Q: What does GGA-PBEsol give for Ba2PdTe4 (#71)?
A: The enthalpy of formation is -1.09 eV/atom.

Q: What does r2SCAN+rVV10 give for K2BeSe2 (#72)?
A: The enthalpy of formation is -1.24 eV/atom.

Task: estimate the r²SCAN result for BaRe2O8 (I-4m2).
Answer: enthalpy of formation -2.15 eV/atom

Q: What does r2SCAN+rVV10 give for famatinite Cu3SbS4 (#121)?
A: The enthalpy of formation is -0.31 eV/atom.
As measured, Cu3SbS4 (I-42m) has a formation enthalpy of -248 kJ/mol (powder, 298 K, EMF).